First-principles data

r²SCAN gives HgSnSe (Cmme) (at 1.5 GPa) a lattice constant a of 5.898 Å, a lattice constant b of 5.993 Å, a lattice constant c of 8.930 Å, a density of 8.382 g/cm³, a mean distance to the nearest neighbour of 2.821 Å and a shortest distance from Hg to its first shell of neighbours of 2.949 Å.
HSE06 predicts that Li2SiSeS2 (Cc) has a highest zone-centre vibration of the computed cell of 592.4 cm⁻¹ and an energy of mixing from Li2SiSe3 and Li2SiS3 in the Cc structure of -10.40 meV/atom.
HSE06 gives Ba2Al3GaTe8 (P-42m) a formation energy of -1.05 eV/atom.
r2SCAN+rVV10 gives tin(II) bromide (C2/m) (in the unit cell of SnCl2) a theoretical smallest direct gap of 1.858 eV. Measurements on unstrained SnBr2 (Pnma) find a band gap of 3.4 eV (powder, 300 K, diffuse reflectance).
SevenNet-l3i5 (machine-learned potential) predicts that CaZnN (P4_2/mmc) (remark: without LO-TO splitting) has a highest zone-center phonon frequency of 558 cm-1.
PET-OMat-S (machine-learned potential) predicts that YLi4Ag (F-43m) has a shear modulus (Hill average) of 6.65 GPa, a Young's modulus (Hill average) of 18.58 GPa, an elastic constant C11 of 38.83 GPa, an elastic constant C12 of 25.29 GPa, an elastic constant C44 of 6.58 GPa and a Poisson's ratio (Hill average) of 0.396.
HSE06 gives HfZrV10 (C2/m) (+0.8% biaxial strain in the (001) plane) a density of states within about 0.4 eV of the Fermi level of 1.125 states/eV per atom, an energy relative to the unstrained cell of 1.313 meV/atom and a mean in-plane stress, positive in tension of 1.693 GPa.
r²SCAN gives In2Ga3AsBi4 (R3m) (remark: without LO-TO splitting) a highest zone-center phonon frequency of 202 cm-1.
HSE06 predicts that CdHOBr (P6_3mc) has a theoretical smallest direct gap of 2.838 eV.
r2SCANh predicts that M'-gadolinium tantalate has a theoretical band gap of 5.45 eV.
HSE06 predicts that CaInGe (P63/mmc) has a density of states within about 0.2 eV of the Fermi level of 0.304 states/eV per atom.
r2SCAN+D3(BJ)-ATM predicts that Sr2PtO4 (Cmmm) has a lowest optical phonon at the zone centre (negative if imaginary) of 86.82 cm⁻¹, a mean electronic relative permittivity of 4.048 and a long-wavelength refractive index (mean over directions) of 2.012.
HSE06+D3(BJ) predicts that pyrophyllite dehydroxylate (Al2Si4O11) (remark: without LO-TO splitting) has a highest zone-center phonon frequency of 1152 cm-1.
LDA gives ScIn2AlN4 (I-4) a volume of 13.4 Å³/atom.
SevenNet-0 (machine-learned potential) predicts that SrCuGe3 (I4mm) has an elastic constant C44 of 13.55 GPa, a Poisson's ratio (Hill average) of 0.397, a longitudinal speed of sound in a polycrystal of 3.625 km/s, a transverse speed of sound in a polycrystal of 1.496 km/s and an elastic Debye temperature of 184.2 K.
GGA-PBEsol gives ordered Si0.5Ge0.5 (R-3m) (-0.75% (0001) biaxial strain) a volume of 21.0 Å³/atom.
r²SCAN gives ordered Sn2.5Si0.5N4 (Pm) (remark: doubtful: the cell and its end members may not have kept one structure) an energy of mixing from Si3N4 and Sn3N4 in the P63/m structure of 78.04 meV/atom.
PET-OMat-S (machine-learned potential) predicts that CaPdAuP2 (I-4m2) has a volume of 18.1 Å³/atom.
GGA-PBEsol gives Mn3PdC (Pm-3m) (remark: not the ground state) a density of states within about 0.2 eV of the Fermi level of 0.835 states/eV per atom, a spin polarisation near the Fermi level of 25.09 % and a largest spin moment on one atom of 2.471 μB.
WC gives Ti3Si (I4/mmm) (in the unit cell of Ti3Ge) a density of states within about 0.2 eV of the Fermi level of 0.950 states/eV per atom and a mean Fermi velocity of 2.515 10⁵ m/s.
HSE06 predicts that Sc2Pb (P6_3/mmc) has a theoretical band gap of 0.00 eV.
PET-OMat-S (machine-learned potential) gives BNbO4 (I-4) a lowest optical phonon at the zone centre (negative if imaginary) of 40.71 cm⁻¹.
rev-vdW-DF2 predicts that Sr2Ag3In (Cm) has a density of states within about 0.2 eV of the Fermi level of 0.596 states/eV per atom.
PET-OMat-S (machine-learned potential) predicts that ordered BaS0.2Se0.8 (Immm) has a lowest optical phonon at the zone centre (negative if imaginary) of 48.74 cm⁻¹, a mean lattice thermal conductivity at 300 K of 3.741 W/(m K) and a mean lattice thermal conductivity at 300 K with a single isotope of each element of 3.771 W/(m K).
PET-OMAD-S (machine-learned potential) gives AlVPd2 (P4/mmm) a formation energy of -0.52 eV/atom.
HSE06+D3(BJ) predicts that CN6O (Pnma) (under 2 GPa) has a theoretical smallest direct gap of 4.938 eV.
r²SCAN gives ordered K0.25Rb0.75F2 (Immm) (remark: doubtful: the average over energy may be far from the value at the Fermi level itself, and can even change the other way) a density of states within about 0.4 eV of the Fermi level of 0.874 states/eV per atom.
GGA-PBEsol gives CaPb4Se5 (I4/m) (remark: doubtful) a mean electronic relative permittivity of 16.41 and a long-wavelength refractive index (mean over directions) of 4.051.
HSE06 gives Nb3MoAl2C2 (P3m1) a theoretical band gap of 0.00 eV.
MACE-MPA-0 (machine-learned potential) predicts that YMoO4 (C2/c) has an elastic Debye temperature of 461.9 K.
GGA-PBEsol predicts that AuMgBi (P3m1) has a formation energy of -0.18 eV/atom.
GGA-PBEsol gives CaH4S2Br2 (C2/m) (remark: without LO-TO splitting) a highest zone-center phonon frequency of 2446 cm-1.